Computed values

Crystal, Space group, Case, observed, Method, Remark, Result
Co4Ni3, I4/mmm, -, -, PBEsol+DMFT, -, computed band gap Eg 0.00 eV
MgPd2Si2, Cmcm, -, -, r²SCAN, -, enthalpy of formation -0.52 eV atom⁻¹
Sr4In2Cu6Sn3Ge5, Fmm2, -, -, PBEsol, -, D(E) averaged from about 0.4 eV below to about 0.4 eV above EF 0.295 states/eV per atom
Sr2AuSn, Amm2, on the lattice of Sr2AuAl, -, HSE06, -, transverse sound velocity vt of the polycrystalline aggregate 1.211 km/s; Debye temperature from elastic constants 127.9 K
double perovskite Ba2CoMoO6, -, -, volume = 13.22 Å³/atom (diffraction), MACE-MPA-0 (machine-learned potential), -, mean atomic volume 14.0 Å3/atom
WPd12, Im-3, -, -, PBEsol, -, lowest zone-centre optic mode frequency (negative when imaginary) 81.35 cm-1
GaVO4, C2/m, -, -, PBEsol, -, mean atomic volume 11.3 Å3/atom
CsAgAu2Se2, C2/m, +0.8% biaxial strain in the (001) plane, -, PBEsol, doubtful, average electron effective mass 0.39 m_e